Computed values

C1 O3 Sr1 [R3m, No. 160], +1.5% uniaxial deformation along [0001] | DFT-HSE06 | atomic volume: 13.3 Å3/atom [expt.: unstrained C1 O3 Sr1 (Pnma): volume 12.84 Å³/atom (diffraction)]
Mo4 Nb1 W1 [Cmmm, No. 65] | BEEF-vdW | atomic volume: 16.3 Å3/atom
Ti2HfNbC4 [P4mm] | OFR2 | atomic volume: 11.0 Å3/atom
beta-Sn, (110) biaxial strain, ε = -2% | DFT (LDA) | atomic volume: 26.1 Å3/atom [expt.: unstrained Sn (I41/amd): volume 27.05 Å³/atom (diffraction)]
H6 Na1 Rb5 [P-62m, No. 189] | SevenNet-l3i5 (machine-learned potential) | atomic volume: 25.1 Å3/atom
Al1 As1 B1 N1 [Pmm2, No. 25] | DFT-r2SCAN | atomic volume: 12.1 Å3/atom
Bi3 In4 Ni4 Sb1 [P-43m, No. 215] | DFT-r2SCAN | atomic volume: 21.3 Å3/atom
Ag4 Ga1 Mg1 Zn2 [P4/mmm, No. 123] | optPBE-vdW | atomic volume: 17.2 Å3/atom
Cd7 S4 Se2 Te1 [Cm, No. 8] | Stillinger-Weber (force field) | atomic volume: 26.8 Å3/atom
Ba2 O3 Sr1 [Cmcm, No. 63] | DFT-PBEsol | atomic volume: 18.7 Å3/atom
Fe1 Nb2 [I4/mcm, No. 140] | HISS | atomic volume: 15.3 Å3/atom
La3 O1 Sn1 [Pm-3m, No. 221], (001) biaxial strain, ε = +1.6% | AM05 | atomic volume: 25.4 Å3/atom